Simulation summary

- tetragonal Mo4Ti12N15 [P4/mmm, #123]: r2SCAN bulk modulus 305 GPa
- cubic W3AlScO12 [P2_13, #198]: PBEsol bulk modulus 43 GPa
- monoclinic IrLaBaH6Te [P2/m, #10]: r2SCAN density 6.31 g/cm³, cohesive energy 3.84 eV/atom
- tetragonal AgLi2AsS4 [I-4, #82]: HSE06 calculated band gap 2.6 eV
- orthorhombic CdMg2As2 [Pmma, #51]: r2SCANh volume 24 Å³/atom
- MgZnBe2Te4 [Pc]: r2SCAN volume 27 Å³/atom
- cubic Zn3Ca3Te2O12 [Ia-3d, #230]: HSE06 volume 12 Å³/atom; vs expt.: volume = 12.60 Å³/atom (diffraction)
- trigonal Nb4Li5SbF30 [P3, #143]: r2SCAN+rVV10 calculated band gap 6.1 eV
- triclinic Zr10Hf5YO29F [P1, #1]: DD-r2SCANH with spin-orbit coupling excess of the least direct gap over the band gap by DD-r2SCANH 0.09 eV
- Sb2Se3 [P21/c]: r2SCAN+D4 shear modulus 13 GPa, Young's modulus 31 GPa
- Zn2Ta2O7 [C2/c]: r2SCANh formation energy -2.5 eV/atom
- α-PbO2-type GeO2(021) slab: r2SCAN+rVV10 (remark: about 0.6 eV less on a face of like energy) semilocal ionisation energy 8.80 eV, semilocal electron affinity 5.91 eV
- hexagonal SnAlTi3B3 [P-6m2, #187]: r2SCAN bulk modulus 148 GPa
- orthorhombic GaLuBaO2S2 [Pnma, #62]: r2SCAN+U ΔSCF, scaled to measurement estimated energy of Ce³⁺'s lowest 4f-5d absorption 2.50 eV
- monoclinic Ta5Tm6C11 [C2/m, #12]: r2SCAN density 12.00 g/cm³, energy above competing phases 30 meV/atom, states at Fermi level 0.18 per eV per atom
- rhombohedral In2Ni3Se [R-3m, #166]: r2SCAN net magnetic moment 0.0 μB/atom
- Ba2Sc2O5 [Pbam], (110) surface: r2SCAN surface energy 0.8 J/m2
- Zn9In(CN2)10 [P1], no spin: r2SCAN formation energy -0.1 eV/atom
- Sc2AlSiSe4 [P-3m1]: HSE06 calculated band gap 1.5 eV
- Sn2SbAs [R-3m], (0001) surface: r2SCAN+rVV10 work function 5.3 eV
- tetragonal ZnO [P4_2/mnm, #136]: HSE06 calculated band gap 2.5 eV; vs expt.: ZnO (P63mc): band gap = 3.4 eV (298 K)
- orthorhombic Al2CuPN4 [Pmn2_1, #31]: r2SCAN bulk modulus 215 GPa
- monoclinic NiMg3Si4P8 [C2, #5]: r2SCAN bulk modulus 82 GPa
- Zr6SeS2 [P63/mcm]: a learned potential, on a structure that the potential relaxed and DFT didn't volume by a learned potential, on a structure that it relaxed and DFT didn't 20.42 Å³ per atom, formation energy by a learned potential, on a structure that it relaxed and DFT didn't -1.166 eV per atom, energy above rivals by a learned potential, on a structure that it relaxed and DFT didn't 39 meV per atom